Cs2ZnSn3Se8 (P212121): theory against experiment

Band gap: experiment: 2.12 eV (orthorhombic) | calculated: r2SCAN 1.65 eV; PBEsol 1.00 eV; PBE+D3 1.05 eV; CAM-B3LYP, on the r2SCAN+rVV10 structure 4.50 eV; HSE06+D3 1.96 eV; LDA 0.86 eV; vdW-DF-cx 0.96 eV; HISS, on the r2SCAN+rVV10 structure 2.35 eV; G0W0 from HSE06, on the r2SCAN+rVV10 structure 2.66 eV; BEEF-vdW 1.28 eV; HSE06 with spin-orbit coupling, on the r2SCAN+rVV10 structure 1.93 eV; LAK, on the r2SCAN+rVV10 structure 1.81 eV; LAK 1.74 eV; optB86b-vdW 0.96 eV
Density: experiment: 4.822 g/cm³ (orthorhombic, calculated from X-ray cell) | calculated: r2SCAN+rVV10 4.83 g/cm³
Volume: experiment: 32.44 Å³/atom (293 K, diffraction) | calculated: SCAN 34.18 Å³/atom; BEEF-vdW 37.04 Å³/atom; vdW-DF3-opt2 32 Å³/atom; LDA 29.88 Å³/atom; PBEsol 32.03 Å³/atom; rev-vdW-DF2 32.46 Å³/atom; r2SCAN+D4 33.14 Å³/atom; r2SCANh 34.27 Å³/atom; r2SCAN0 34.13 Å³/atom; optB86b-vdW 32.26 Å³/atom; HSE06+D3 30.91 Å³/atom; HSEsol 32.84 Å³/atom; MS2 34.48 Å³/atom; r2SCAN 34.32 Å³/atom